Measurements on Cu (Fm-3m) at ambient pressure find a volume of 11.81 Å³/atom (diffraction). hcp Cu (under 4.5 GPa) was studied in GGA-PBEsol, where its volume equals 11 Å³/atom.
Within PBE0@PBE, a sheet of In2SeS (+4% uniaxial strain in its plane, at right angles to a shortest lattice vector) is found to have a calculated energy band gap of 2.9 eV.
In experiments on TiO2 (C2/m), a = 12.197, b = 3.754, c = 6.535 Å (on the paper's own axes). In experiments on unstrained TiO2 (TiO2(B), monoclinic, C2/m), the density is 3.73 g/cm³. TiO2-B (+1.6% isotropic strain within the (001) plane) was studied in GGA-PBEsol, where its length of lattice vector a equals 12.36 Å, its b lattice parameter equals 3.793 Å, its lattice parameter c equals 6.470 Å, its calculated density equals 3.663 g/cm^3, its ⟨dNN⟩ equals 1.862 Å and its minimum distance from Ti to its nearest neighbors equals 1.765 Å.
In the lab, unstrained BaF2 (Fm-3m) shows an electronic permittivity of 2.18. In the lab, unstrained BaF2 (PbCl2 type, Pnma) shows a refractive index of 1.518 (at 589 nm). Within GGA-PBEsol, BaF2 (space group Pnma) (on the lattice of PbF2) is found to have a lowest zone-centre optic mode frequency (negative when imaginary) of 55.96 cm^-1, an average ε∞ of 2.756 and an isotropically averaged refractive index n(λ → ∞) of 1.660.
Within r2SCAN meta-GGA, orthorhombic FeTeSe (space group Pmn2_1, no. 31) is found to have a volume of 19 Å³/atom.
Within PBE+U, BaPbTi2O6 (space group Amm2) is found to have a conduction-band effective mass of 0.85 m_0.
Within PET-MAD-S 1.6 (machine-learned potential), hexagonal titanium niobium aluminum carbide TiNbAlC (space group P-6m2, no. 187) (-0.5% isotropic strain within the (0001) plane) is found to have an elastic strain energy of 0.681 meV per atom and an average in-plane stress (σxx + σyy)/2 (tensile > 0) of -1.559 GPa.
SiGe (space group R3m) (+1.6% biaxial strain in the (0001) plane) was studied in GFN1-xTB (tight binding), where its lowest zone-centre optic mode frequency (negative when imaginary) equals 74.71 cm^-1.
MgPbO3 (space group R3c) (at 5 GPa) was studied in AM05, where its calculated minimum direct energy gap equals 0.996 eV.
Within GGA-PBE, monoclinic indium gallium aluminum phosphide In2GaAlP4 (space group Cm, no. 8) is found to have a conduction-band effective mass of 0.10 m_0.
BaSb2 (space group P21/m) (+1.2% uniaxial strain along [001]) was studied in GGA-PBEsol, where its elastic strain energy equals 0.339 meV per atom and its tension-positive uniaxial stress equals 0.258 GPa.
tetragonal mercury tin zinc selenide HgSn2ZnSe4 (space group P4/nmm, no. 129) was studied in rVV10, where its formation enthalpy equals -0.1 eV atom⁻¹.
Pb3S2Se (space group Immm) was studied in GGA-PBE (remark: doubtful: it includes the strain energy of another functional's geometry), where its formation enthalpy equals -0.5 eV atom⁻¹.
Within DFT-LDA, tetragonal ordered Ge0.9Si0.1 (space group I-4m2, no. 119) (shear strain of +2.25% between the [001] and [110] directions) is found to have a ⟨dNN⟩ of 2.412 Å, a minimum distance from Si to its nearest neighbors of 2.390 Å and a longest Si bond length in the first coordination shell of 2.407 Å.
Within DFT-LDA, rhombohedral strontium cadmium iridium oxide Sr3CdIrO6 (space group R-3c, no. 167) (-1.6% isotropic strain within the (0001) plane) is found to have a (0001) out-of-plane strain of 1.096 %.
Measurements on SbO2 (phase not stated) find a formation enthalpy of -113.5 kcal/mol, or -1.641 eV/atom (298 K). Within PBE+D3, SbO2 (space group I41/amd) (remark: doubtful: it includes the strain energy of another functional's geometry) is found to have a formation enthalpy of -1.1 eV atom⁻¹.